Calculated properties

| Formula | Symmetry | System | Theory | Remark | Result | experiment |
|---|---|---|---|---|---|---|
| Ca26Pb(O2)27 | I4/mmm | - | r2SCAN | - | ΔEf -2.02 eV atom⁻¹ | - |
| VSi₃₁O₆₄ | C2 | - | r2SCAN | the magnetic order is undecided | magnetization M 0.01 Bohr magnetons per atom | - |
| Mg₇Si₈O₂₄(110) slab | C2/m | - | r2SCAN | - | ionisation energy 7.76 eV | - |
| TiAg₂Cs₂Te₄ | C222 | - | r2SCAN+rVV10 | - | G 12 GPa; Young's modulus E 32 GPa | - |
| Sb2TeSe2 | R-3m | - | HSE06 | - | calculated Eg^dir 0.76 eV | - |
| Ca(SeCN)2 | C2/c | gap: HSE06, wavelength: 589, thickness: 500 | r2SCAN with independent particles and HSE06's gap, at long wavelengths | - | zero-frequency IPA refractive index n(0) 2.03; long-wavelength birefringence in the independent-particle approximation 0.515 | - |
| tetradymite-type Sb2Te2Se | R-3m | - | r2SCAN+rVV10 | - | V/N 31.1 Å^3/atom | volume = 30.32 Å³/atom (302 K, diffraction) |
| Zn₂Cu₁₄Pt₄₀Si₈C | Cm | no spin | r2SCAN | - | ΔEf -0.35 eV atom⁻¹ | - |
| GdSeI | Pmmn | - | r2SCAN | - | G 10 GPa; Young's modulus E 24 GPa | - |
| GaZn₂AgO₄(101) slab | I-42m | - | r2SCAN | with the H2O split | H₂O adsorption energy at a metal or metalloid cation site -1.65 eV; relative energy of adsorption ΔEad(CO) − ΔEad(H₂O) at a surface metal or metalloid ion 0.63 eV | - |
| half-Heusler MgLiSb | - | - | HSE06 | - | magnetization M 0.00 Bohr magnetons per atom | - |
| Cu₃Ho₃Sb₄ | I-43d | - | r2SCAN | - | G 56 GPa; Young's modulus E 138 GPa | - |